Calculated properties

Q: What does r²SCAN give for Ta₄N₂PAs (space group P6̄m2)?
A: The volume is 13.7 Å³/atom.

Task: estimate the HSE result for KVI3 (space group P63/mmc) (remark: not the ground state).
Answer: volume 39.2 Å³/atom

Task: estimate the r²SCAN result for InAsO2 (space group R-3m).
Answer: volume 14.6 Å³/atom

Q: What does r²SCAN give for Al₃AuZr₃Si₂ (space group P6̄2m)?
A: The volume is 17.3 Å³/atom.

Q: What does PET-MAD-S 1.6 (machine-learned potential) give for AlMg (space group Pmmm)?
A: The volume is 18.8 Å³/atom.

Task: estimate the GGA-PBEsol result for Al₂GaN₃ (space group Imm2).
Answer: volume 10.8 Å³/atom

Q: What does DFT-LDA give for TaAs2 (space group C2/m)?
A: The volume is 17.3 Å³/atom.

Task: estimate the r²SCAN result for Al₂BaSe₂Te₂ (space group Cccm).
Answer: volume 33.0 Å³/atom

Q: What does r²SCAN give for Be6S5O (space group P31m)?
A: The volume is 12.9 Å³/atom.

Q: What does DFT-LDA give for Rb₂TeS₂ (space group Cmc2₁)?
A: The volume is 29.2 Å³/atom.

Task: estimate the GGA-PBEsol result for gamma-magnesium silver antimonide.
Answer: volume 22.6 Å³/atom
Experiment gives MgAgSb (I-4c2) a volume of 22.27 Å³/atom (diffraction).

Q: What does PET-OMat-S (machine-learned potential) give for B2NP (space group Pmc21) (+1.2% biaxial strain in the (001) plane)?
A: The volume is 8.9 Å³/atom.

Task: estimate the DFT-LDA result for InSiS₃ (space group P3̄1m) (+1% biaxial strain in the (0001) plane).
Answer: volume 21.1 Å³/atom

Task: estimate the r²SCAN result for half-Heusler NiLuSb (space group F4̄3m) (at 4 GPa).
Answer: volume 19.4 Å³/atom
In the lab, NiLuSb (F-43m) at ambient pressure shows a volume of 20.04 Å³/atom (diffraction).

Q: What does HSE give for ZnCuSr₂O₄ (space group P4/mmm) (+1% biaxial strain in the (001) plane)?
A: The volume is 16.3 Å³/atom.

Task: estimate the GGA-PBEsol result for Ba3Sc2O7 (space group I4/mmm).
Answer: volume 15.3 Å³/atom

Q: What does DFT-LDA give for MnNb (space group Pm3̄m)?
A: The volume is 13.5 Å³/atom.

Q: What does r²SCAN give for Ti4NiAg (space group P4/mmm)?
A: The volume is 15.8 Å³/atom.

Task: estimate the SevenNet-0 (machine-learned potential) result for Au₂ScLuO₆ (space group P2/m).
Answer: volume 13.7 Å³/atom

Q: What does PET-OMAD-S (machine-learned potential) give for YIn4GaN6 (space group C2/m)?
A: The volume is 12.4 Å³/atom.

Q: What does PET-OMAD-S (machine-learned potential) give for InZnAuBa (space group R3m)?
A: The volume is 26.9 Å³/atom.

Q: What does GGA-PBEsol give for CuAgLa₂Si₂ (space group P6̄m2)?
A: The volume is 21.8 Å³/atom.

Q: What does PBEsol+D3(BJ) give for GaZn₂LiO₄ (space group I4̄2m)?
A: The volume is 11.3 Å³/atom.

Q: What does GGA-PBEsol give for Pb₆SnSi (space group P3m1)?
A: The volume is 37.3 Å³/atom.